vdW-DF3-opt2 predicts that InPt4Sr (space group F-43m) has a density of states N(E) averaged over approximately E_F ± 0.4 eV of 0.402 states/eV per atom.
r²SCAN gives Ca substituting for La (8-fold site) in SrMg4La5 (space group P4/mmm) (1 in 20) a density of states N(E) averaged over approximately E_F ± 0.4 eV of 1.103 states/eV per atom.
r²SCAN gives Cu substituting for Ir in Y5Ir2 (space group P-1) (1 in 8) a density of states N(E) averaged over approximately E_F ± 0.4 eV of 0.990 states/eV per atom.
LDA predicts that BeS2Zn(110) surface (space group I-42d) (3.6-Å-thick slab) has an electron affinity χ of 2.93 eV.
PBEsol predicts that the I_V^{0} defect in a sheet of I4MgV (36-atom supercell) (remark: doubtful: the moment doesn't fit the electron count, so bands are partly filled on this k-mesh) has a total spin moment per cell of 13.4 μB and a highest spin magnetic moment among all atomic sites of 2.575 μB.
HSE06 predicts that AlGa3P2Sb2 (space group Pmm2) has a computed largest energy gap near the Fermi level of 0.992 eV and a computed highest occupied to lowest unoccupied eigenvalue gap of 0.992 eV.
LDA predicts that Cu2Pt3W(110) surface (space group P4/mmm) (7.8-Å-thick slab) has a density of states N(E) averaged over approximately E_F ± 0.2 eV of 0.693 states/eV per atom.
Experiment gives AgAlS2 (I-42d) a band gap of 3.19 eV (the energy of the direct band-edge exciton, at 300 K, by thermoreflectance spectroscopy, on a single crystal). evGW@r2SCAN gives AgAlS2 (space group R-3m) a computed largest energy gap near the Fermi level of 3.006 eV and a computed highest occupied to lowest unoccupied eigenvalue gap of 3.006 eV.
PBEsol predicts that AlGeTa4(100) surface (space group I422) (12.5-Å-thick slab) has a density of states N(E) averaged over approximately E_F ± 0.2 eV of 0.726 states/eV per atom.
HSE06 predicts that AlIn3N3P(11-20) surface (space group P3m1) (3.5-Å-thick slab) has an E_vac − E_VBM of 5.91 eV.
LDA predicts that Cl2IRbSn(110) surface (space group P2_1/m) (9.2-Å-thick slab) (remark: doubtful: it includes the strain energy of another functional's geometry) has a surface energy γ of 0.21 J m-2.
r²SCAN gives the Ca_Mg defect in Mg2RhSr (space group Cmcm) (substituted fraction x = 1/16) a length of lattice vector a of 4.350 Å, a lattice parameter b of 11.27 Å, a unit-cell edge length c of 8.105 Å, a doped-site bond distance d_avg, averaged over the 6 nearest neighbours of 2.988 Å and a volumetric strain based on volume per atom of 1.407 %.
HSE06 gives Cu2NiSc3(010) surface (space group Cmmm) (20.2-Å-thick slab) a WF of 3.48 eV.
BEEF-vdW gives the Br_O defect (site 2 of 5) in Li4MoO5 (space group P-1) (substituted fraction x = 1/20) (remark: doubtful: it includes the strain energy of another functional's geometry) an energy of substitution of 3.29 eV.
PBEsol gives the Sc_Zr defect (14-fold site) in Pt5Zr3 (space group P4/mmm) (substituted fraction x = 1/12) (remark: doubtful) an energy of substitution of -0.08 eV.
PBEsol gives the Ca_Mg defect in MgRhZnZr (space group F-43m) (substituted fraction x = 1/8) an energy of substitution of 0.81 eV.